First-principles data

Calculations on alpha-zinc pyrovanadate with DFT (PBEsol) yield a volume of 13 A^3/atom. As measured, Zn2V2O7 (C2/m) has a volume of 12.71 Å³/atom (diffraction).

Calculations on Cu5Sb (space group C2/m) with DFT (PBEsol) yield a volume of 13 A^3/atom.

With DFT (LDA), we obtain for tetragonal SnMg₂SrSi (space group I4mm, no. 107) a volume of 24 A^3/atom.

With PET-OMAD-S+D3(BJ) (machine-learned potential), we obtain for orthorhombic AuLuSrSTe₂ (space group Cmcm, no. 63) a volume of 25 A^3/atom.

With optB88-vdW, we obtain for orthorhombic In₃CoNi₂ (space group Cmmm, no. 65) a volume of 17 A^3/atom.

Calculations on monoclinic SnSi₃ (space group Cm, no. 8) with GFN1-xTB (tight binding) yield a volume of 24 A^3/atom.

Calculations on tetragonal Cd₅ZnNi₄Pd₂ (space group I4/mmm, no. 139) (at 1.5 gigapascals) with DFT (r2SCAN) yield a volume of 15 A^3/atom.

With DFT (LDA), we obtain for Hf2VC2 (space group R-3m) a volume of 13 A^3/atom.

Calculations on TaNbPt2S6Se2 (space group Cm) with rVV10 yield a volume of 20 A^3/atom.

Calculations on tetragonal PdLaGeO (space group P4/nmm, no. 129) with r2SCAN+D3(BJ)-ATM yield a volume of 18 A^3/atom.

With DFT (r2SCAN), we obtain for HAlO2 (space group R3m) a volume of 8 A^3/atom. Experimentally, HAlO2 (Pnma) has a volume of 7.38 Å³/atom (diffraction).

Calculations on monoclinic HgAu₂GeS₂Te₂ (space group C2, no. 5) with hybrid DFT (HSE06) yield a volume of 30 A^3/atom.

Calculations on GaAl2As3 (space group I-4m2) (at 3 GPa) with WC yield a volume of 22 A^3/atom.

Calculations on tetragonal Al₆PAs₅ (space group P4̄m2, no. 115) (at 1 gigapascals) with PET-OMat-S (machine-learned potential) yield a volume of 23 A^3/atom.

Calculations on tetragonal Ca₂SSe (space group P4/mmm, no. 123) (-1.5% isotropic strain within the (001) plane) with DFT (r2SCAN) yield a volume of 24 A^3/atom.

With DFT (LDA), we obtain for trigonal Zn₃CdMg₂O₆ (space group P3m1, no. 156) a volume of 10 A^3/atom.

Calculations on Y3Cd2Ag (space group P4/mmm) with r2SCAN+D3(BJ)+SOC yield a volume of 25 A^3/atom.

With EAM (force field), we obtain for orthorhombic MoW (space group Cmmm, no. 65) a volume of 16 A^3/atom.

With OFR2, we obtain for tetragonal ZrGeSb (space group P4/nmm, no. 129) (uniaxially strained by -1% along [001]) a volume of 21 A^3/atom.

With PET-OMat-S (machine-learned potential), we obtain for monoclinic HgCdSeTe (space group Pm, no. 6) a volume of 33 A^3/atom.

Calculations on orthorhombic ZnCu₂SiSe₂Te₂ (space group Fmm2, no. 42) with PET-MAD-S 1.6+D3(BJ) (machine-learned potential) yield a volume of 23 A^3/atom.

Calculations on trigonal Bi₂SrO₆ (space group P3̄1m, no. 162) (at 6 gigapascals) with MACE-MPA-0 (machine-learned potential) yield a volume of 15 A^3/atom. When Bi2SrO6 (P-31m) at ambient pressure is measured, the volume is 15.77 Å³/atom (diffraction).

Calculations on HgCd3SeTe3 (space group P3m1) with DFT (PBEsol) yield a volume of 33 A^3/atom.

With r2SCANh, we obtain for rhombohedral Cd₄RbP₂As (space group R3̄m, no. 166) (+0.5% isotropic strain within the (0001) plane) a volume of 26 A^3/atom.

Calculations on tetragonal InPdMg₄ (space group I422, no. 97) with DFT (r2SCAN) yield a volume of 21 A^3/atom.

Calculations on LaScSe2 (space group R3m) with mBEEF yield a volume of 24 A^3/atom.

Calculations on Cd4S2SeTe (space group I-4m2) (at 1.5 GPa) with SevenNet-0 (machine-learned potential) yield a volume of 23 A^3/atom.

Calculations on hexagonal GeSi₃ (space group P6̄m2, no. 187) (-1% isotropic strain within the (0001) plane) with DFT (r2SCAN) yield a volume of 20 A^3/atom.

Calculations on hexagonal Al₄MgSr (space group P6/mmm, no. 191) (uniaxially strained by -2% along [112̄0]) with vdW-DF-cx (remark: doubtful: the k-mesh, or the interpolation on it, may be too coarse) yield a volume of 22 A^3/atom.

With rVV10, we obtain for monoclinic TaFeTe₃ (space group P2₁/m, no. 11) a volume of 26 A^3/atom. When TaFeTe3 (P21) is measured, the volume is 25.28 Å³/atom (diffraction).

With DFT (r2SCAN), we obtain for tetragonal AgZrHfMg (space group P4mm, no. 99) a volume of 21 A^3/atom.

Calculations on monoclinic calcium metatantalate (space group C2/m, no. 12) with PBEsol+U yield a volume of 14 A^3/atom. As measured, CaTa2O6 (Pnma) has a volume of 12.41 Å³/atom (diffraction).